DFT results

crystal & symmetry & case & functional & remark & result & expt. \\
\hline
Cs$_2$PdSe$_2$ & Ibam & - & r²SCAN+rVV10 & - & calculated band gap E$_g$ 0.0 eV & - \\
Li$_3$IrH$_2$ & P$\bar{3}$m1 & - & DFT-PBEsol & - & phonon-limited resistivity along the most conductive direction at room temperature 13.02 uOhm cm; ratio of the largest to the smallest principal resistivity 287.88; square-wire resistivity ρ (w = 8 nm, T = 300 K) 20.4 uOhm cm & - \\
B2 LaMg & Pm-3m & - & anisotropic Eliashberg theory in PBEsol & - & anisotropic Eliashberg T$_c$ 0.8 K & - \\
Sr$_8$H$_8$I$_5$Br$_3$ & Pm & - & r²SCAN+rVV10 & - & V/N 24 A^3/atom & - \\
Sr$_3$Ge$_2$O$_3$Te$_3$ & R3m & start: r²SCAN & GW (G0W0@r²SCAN) & - & calculated band gap E$_g$ 2.4 eV & - \\
Cs2NaBiCl6 & P-3m1 & - & r²SCAN+rVV10 & without LO-TO splitting & highest optical phonon frequency at Γ 262 cm-1 & Cs2NaBiCl6 (Fm-3m): highest zone-centre phonon = 286 cm⁻¹ (film, Raman) \\
In3I2Cl & Cmcm & - & r²SCAN+rVV10 & - & formation energy from the elements -0.7 eV atom⁻¹ & - \\
MgAuGa & F$\bar{4}$3m & - & DFT-r2SCAN & - & D$_{calc}$ 8.13 g cm⁻³; formation energy ΔE$_{cp}$ relative to the most competing phases 21 meV atom⁻¹; cohesive energy E$_c$ 3.08 eV atom⁻¹; total DOS at the Fermi energy 0.37 per eV per atom & - \\
Na$_{18}$PdO$_8$ & P$\bar{3}$1m & - & DFT-r2SCAN & - & formation energy from the elements -1.1 eV atom⁻¹ & - \\
MgPd$_3$In$_2$ & P6/mmm & - & DFT-PBEsol & - & formation energy from the elements -0.5 eV atom⁻¹ & - \\
CaMn$_2$As$_2$ & I4/mmm & - & DFT-r2SCAN & - & D$_{calc}$ 4.87 g cm⁻³; cohesive energy E$_c$ 3.69 eV atom⁻¹ & - \\
ZnHf$_2$N$_3$ & R3m & - & DFT-r2SCAN & - & D$_{calc}$ 10.78 g cm⁻³; formation energy ΔE$_{cp}$ relative to the most competing phases 112 meV atom⁻¹; cohesive energy E$_c$ 6.13 eV atom⁻¹; total DOS at the Fermi energy 0.18 per eV per atom & - \\
La$_4$RuS$_3$ & Pm$\bar{3}$m & - & DFT-r2SCAN & - & magnetic moment 0.0 Bohr magnetons per atom & - \\
CsHg$_2$Cl$_5$ & P31m & - & r²SCAN, of the electrons alone, at long wavelengths & - & optical birefringence 0.010; optical refractive index 1.805 & - \\
Ba$_2$FeTaO$_6$ (barium iron tantalate) & P4/mmm & - & DFT-r2SCAN & - & magnetic moment 0.0 Bohr magnetons per atom & - \\
B3 magnesium telluride & - & - & r²SCAN+rVV10 & - & D$_{calc}$ 3.78 g cm⁻³; formation energy ΔE$_{cp}$ relative to the most competing phases -492 meV atom⁻¹; cohesive energy E$_c$ 3.19 eV atom⁻¹ & MgTe (phase not stated): density = 3.86 g/cm³, cohesive energy = 2.86 eV per atom (heats of formation) \\
MgNi2P2 & I4/mmm & - & DFT-r2SCAN & - & ρ(300 K) for 8 nm × 8 nm wire from r2SCAN 21.0 uOhm cm & - \\
LiMo$_3$Te$_3$I & P$\bar{1}$ & no spin & r²SCAN+D4 & - & calculated band gap E$_g$ 1.0 eV & - \\
CaHBO$_3$ & P2$_1$ & - & r²SCAN+rVV10 & - & D$_{calc}$ 2.62 g cm⁻³; formation energy ΔE$_{cp}$ relative to the most competing phases 9 meV atom⁻¹; cohesive energy E$_c$ 5.84 eV atom⁻¹ & - \\
CuZnGa$_2$PS$_3$ & Pmn2$_1$ & temperature: 300 & Boltzmann equation in PET-MAD, on a structure that the potential relaxed and DFT didn't & - & κ$_C$/(κ$_P$ + κ$_C$) at room temperature (phonon BTE, ML potential) 2 %; τ$_{4ph}$⁻¹/τ$_{tot}$⁻¹ for heat-carrying phonons at room temperature (machine-learned potential, Boltzmann equation) 11 %; mean free path above which phonons carry half of the heat at room temperature (Boltzmann transport, machine-learned potential) 189.4 nm & - \\
ScOBr & P4/nmm & - & DFT-r2SCAN & - & D$_{calc}$ 4.16 g cm⁻³; formation energy ΔE$_{cp}$ relative to the most competing phases 51 meV atom⁻¹; cohesive energy E$_c$ 5.74 eV atom⁻¹ & - \\
Ni$_3$Ga$_2$Al & P6/mmm & - & DFT-r2SCAN & - & D$_{calc}$ 6.86 g cm⁻³; formation energy ΔE$_{cp}$ relative to the most competing phases 65 meV atom⁻¹; cohesive energy E$_c$ 4.30 eV atom⁻¹; total DOS at the Fermi energy 0.36 per eV per atom & - \\
Zn$_2$Al$_3$Sb$_3$Te$_2$ & C2 & - & r²SCAN+rVV10 & - & formation energy from the elements -0.3 eV atom⁻¹ & - \\
RbHgGeF$_6$ & C2/m & - & DFT-HSE06 & - & magnetic moment 0.0 Bohr magnetons per atom & - \\
SnBrF & Pmn2$_1$ & - & r²SCAN+rVV10 & - & calculated smallest valence-to-conduction band separation at the same k-point 2.83 eV & - \\
MgPdZnGe & F$\bar{4}$3m & - & DFT-r2SCAN & - & magnetic moment 0.0 Bohr magnetons per atom & - \\
TlBaLaF$_6$ & P$\bar{6}$ & - & r²SCAN, of the electrons alone, at long wavelengths & - & optical refractive index 1.686; optical birefringence 0.022 & - \\
CsLi$_2$TlBr$_4$ & P$\bar{4}$m2 & - & DFT-r2SCAN & - & D$_{calc}$ 4.57 g cm⁻³; formation energy ΔE$_{cp}$ relative to the most competing phases 28 meV atom⁻¹; cohesive energy E$_c$ 3.00 eV atom⁻¹ & - \\
rhodium(III) oxide(III) & - & - & DFT-r2SCAN & - & formation energy from the elements -0.9 eV atom⁻¹ & Rh2O3 (phase not stated): formation enthalpy = -382.39 kJ/mol (298 K) \\
Rh$_2$MnGa & Fm$\bar{3}$m & - & DFT-r2SCAN & - & calculated band gap E$_g$ 0.0 eV & - \\
LiAlO2 & P41212 & - & r²SCAN+rVV10 & without LO-TO splitting & highest optical phonon frequency at Γ 849 cm-1 & - \\
cubic Sr₂CdWO₆ & - & - & an optimally tuned hybrid (PBE-based) & - & optimally tuned α$_{SR}$ 22.7 %; spread Ω of the Wannier function used in the optimal tuning 1.18 Å² & - \\